Calculated properties

formula  space group  system  functional  remark  result  measured
wurtzite AlN  P63mc  on the lattice of GaN  PBEsol+D3  -  calculated band gap 3.4 eV  unstrained AlN (wurtzite, P63mc): band gap 6.1 eV (0 K)
CdCl2  P42/nmc  -  DFT-LDA  doubtful: it relaxed to a cell whose proportions differ from the given one's by over 8%  volume 22 Å³/atom  CdCl2 (R-3m): volume 24.94 Å³/atom (diffraction)
Bi$_2$O$_3$  P-4b2, no. 117  -  r2SCAN meta-GGA  -  formation energy -1.0 eV/atom  Bi2O3 (monoclinic, P21/c): formation enthalpy -574 kJ/mol (298 K)
InGaSSe  -  2D sheet, in-plane strain: +1%, biaxial  DFT (PBEsol)  -  hole mass (harmonic mean over directions) 2.657 m_e; energy relative to the unstrained cell 1.327 meV/atom; mean in-plane stress, positive in tension 0.834 N/m  -